According to PET-OMat-S (machine-learned potential), Cu2GeSe3 in Cmc21 has a mean atomic volume of 22.3 Å3/atom. Experiment gives Cu2GeSe3 (Cc) a volume of 21.48 Å³/atom (293 K, diffraction).
According to OFR2, tetragonal Rb2SrF2I2 in I4/mmm, tetragonal has a mean atomic volume of 30.8 Å3/atom.
At the r²SCAN level, tetragonal Ca5In4Al in P4/mmm, tetragonal shows a second-order elastic constant C33 of 48.22 GPa, a second-order elastic constant C44 of 41.92 GPa and a Hill-averaged Poisson ratio of 0.256.
At the MACE-MPA-0 (machine-learned potential) level, orthorhombic Ni3Cu in Pmmn, orthorhombic shows a mean atomic volume of 11.2 Å3/atom.
According to HSE03, tetragonal FeSbO4 in I4_1md, tetragonal (+1.2% biaxial strain in the (001) plane) has a calculated VBM–CBM gap of 2.60 eV.
At the r²SCAN level, tetragonal PbHgSe2 in P4/mmm, tetragonal shows a crystal density of 8.694 g/cc, an average nearest-neighbor distance ⟨d_NN⟩ of 2.912 angstrom, an a of 4.061 angstrom, a cell length c of 13.11 angstrom and a ⟨d⟩ from the Se site to its 10 NNs of 3.325 angstrom.
According to r²SCAN, tetragonal AgAlPbSe4 in I-4, tetragonal has a hole conductivity effective mass (directional harmonic mean) of 0.268 m_0.
At the r²SCAN level, NiTiO3 in R32 (R32 order with 75% unlike pairs) shows a total magnetic moment per atom of 0.40 μB per atom. As measured, NiTiO3 (R-3) has a saturation moment per atom of 0.446 μB (in a saturating field, 1.5 K, pulsed-field magnetisation).
According to LDA, Ge3Bi2Te6 in R-3m has a calculated VBM–CBM gap of 0.62 eV. Experimentally, Ge3Bi2Te6 (R-3m) has a band gap of 0.24 eV (0 K).
According to HSE06, CdPb4Se5 in I4/mmm (+1% biaxial strain in the (110) plane) has a perpendicular strain ε_⊥ along the (110) normal of -0.167 %.
At the PBEsol level, hexagonal Y3Pt2In3 in P-62m, hexagonal shows an a of 7.619 angstrom, a cell length c of 3.593 angstrom, a crystal density of 9.205 g/cc and an average nearest-neighbor distance ⟨d_NN⟩ of 2.940 angstrom.
According to r²SCAN, monoclinic In3GaS4Te2 in Cm, monoclinic (remark: doubtful: the average over energy may be far from the value at the Fermi level itself, and can even change the other way) has a near-Fermi-level density of states (DOS, window half-width ≈ 0.2 eV) of 0.055 states/eV per atom.